With DFT-r2SCAN, we obtain for a sheet of HfSSe (remark: doubtful) an E_vac − E_CBM of 5.0 eV.
Experiment gives Cd2As2O7 (C2/m) a volume of 13.55 Å³/atom (293 K, diffraction). With DFT-PBEsol, we obtain for thortveitite-type Cd2As2O7 a mean atomic volume of 14 Å³ per atom.